formula  space group  case  functional  remark  result  measured
4H-Ag  -  -1% axial strain in the [112̄0] direction  DFT (LDA)  -  volume 16.0 Å³/atom  unstrained Ag (P63/mmc): volume 18.04 Å³/atom (diffraction)
monoclinic Ga₂Al₂NP₃  Cm  -  WC  doubtful: it includes the strain energy of another functional's geometry  E_form -0.50 eV per atom  -